[PBEsol] ordered ZnGaSnSb2.5As0.5 [C2] (remark: without LO-TO splitting): ω_max(Γ) = 216 cm^-1
[LDA] NaInO2 [I-42d] (remark: without LO-TO splitting): ω_max(Γ) = 595 cm^-1
[r2SCAN] Y2GeO5 [Cmc2_1] (remark: without LO-TO splitting): ω_max(Γ) = 840 cm^-1
[SevenNet-l3i5 (machine-learned potential)] Y2BiO2 [I4/mmm], +2.4% biaxial strain in the (100) plane (remark: without LO-TO splitting): ω_max(Γ) = 487 cm^-1
[PET-OMat-S (machine-learned potential)] LiZrIrPb [F-43m] (remark: without LO-TO splitting): ω_max(Γ) = 338 cm^-1
[r2SCAN] In2Te [R-3m], at 8 GPa (remark: without LO-TO splitting): ω_max(Γ) = 161 cm^-1
[MACE-MPA-0+D3(BJ) (machine-learned potential)] ordered BiSBr0.5I0.5 [Pmm2], on the lattice of Lu2S2BrI (remark: without LO-TO splitting): ω_max(Γ) = 275 cm^-1
[PET-OMAD-S (machine-learned potential)] Zr3Pt2PdZn3 [P-62m] (remark: without LO-TO splitting): ω_max(Γ) = 218 cm^-1
[PET-OMAD-S+D3(BJ) (machine-learned potential)] Al8PAs5Sb2 [R3m] (remark: without LO-TO splitting): ω_max(Γ) = 443 cm^-1
[MACE-MPA-0+D3(BJ) (machine-learned potential)] AlSbSe3 [C2/m] (remark: without LO-TO splitting): ω_max(Γ) = 336 cm^-1
[PBEsol] NbMnRu2 [P4/mmm] (remark: without LO-TO splitting): ω_max(Γ) = 257 cm^-1
[r2SCAN] ordered Hf0.25Zr0.5Ti0.25O2 [P-42m], +0.5% biaxial strain in the (100) plane (remark: without LO-TO splitting): ω_max(Γ) = 741 cm^-1
[EAM (force field)] Cu2Au2Ag [C2/c] (remark: without LO-TO splitting): ω_max(Γ) = 198 cm^-1
[AM05] BaMnRhP2 [I-4m2] (remark: without LO-TO splitting): ω_max(Γ) = 405 cm^-1
[PBEsol] Nb3Pd2 [I4/mmm], +3% biaxial strain in the (001) plane (remark: without LO-TO splitting): ω_max(Γ) = 231 cm^-1
[HSEsol] MgNb2B6 [P6/mmm] (remark: without LO-TO splitting): ω_max(Γ) = 907 cm^-1
[r2SCAN] TiNi2Si2 [I4/mmm], at 10 GPa (remark: without LO-TO splitting): ω_max(Γ) = 602 cm^-1
[r2SCAN] Sr2Hf3S8 [C2/m], at 4 GPa (remark: without LO-TO splitting): ω_max(Γ) = 379 cm^-1
[PBEsol] In3SbSe2 [Immm], at 0.5 GPa (remark: without LO-TO splitting): ω_max(Γ) = 166 cm^-1
[PBEsol] TiNi2 [Cmcm], +1% uniaxial strain along [010] (remark: without LO-TO splitting): ω_max(Γ) = 284 cm^-1
[r2SCAN] Sr3CuAg2As3 [R32], at 2 GPa (remark: without LO-TO splitting): ω_max(Γ) = 229 cm^-1
[MACE-MPA-0 (machine-learned potential)] InGa2AsSb2 [P3m1], -4.5% biaxial strain in the (10-10) plane, other dimensions held (remark: without LO-TO splitting): ω_max(Γ) = 235 cm^-1
[r2SCAN] ordered FrMnBr0.5Cl2.5 [Amm2], +2.4% uniaxial strain along [100], other dimensions held (remark: not the ground state; without LO-TO splitting): ω_max(Γ) = 263 cm^-1
[PET-MAD-S 1.6 (machine-learned potential)] AlBAs2 [P-4m2], +1.5% biaxial strain in the (001) plane (remark: without LO-TO splitting): ω_max(Γ) = 633 cm^-1
[HSE06] TiIrZnCu [F-43m] (remark: without LO-TO splitting): ω_max(Γ) = 266 cm^-1
[r2SCAN] ordered Ta0.5Nb0.5V2 [F-43m] (remark: without LO-TO splitting): ω_max(Γ) = 349 cm^-1
[r2SCAN] zinc-blende Si0.5Ge0.5, at 4.5 GPa (remark: without LO-TO splitting): ω_max(Γ) = 436 cm^-1; vs expt.: Si0.5Ge0.5 (diamond-type random alloy, Fd-3m): highest zone-centre phonon 490 cm⁻¹ (film, 300 K, Raman scattering)
[PET-OMat-S (machine-learned potential)] Cu2SiSe3 [Imm2] (remark: without LO-TO splitting): ω_max(Γ) = 406 cm^-1
[r2SCAN] La6MoO12 [R-3], +0.75% biaxial strain in the (10-10) plane (remark: without LO-TO splitting): ω_max(Γ) = 715 cm^-1
[r2SCAN] KHI2 [I4/mcm], +1.5% biaxial strain in the (001) plane (remark: without LO-TO splitting): ω_max(Γ) = 731 cm^-1
[r2SCAN] SnGe3Si8 [P3m1] (remark: without LO-TO splitting): ω_max(Γ) = 485 cm^-1
[r2SCAN] BaGe2Te3 [P-3m1] (remark: without LO-TO splitting): ω_max(Γ) = 156 cm^-1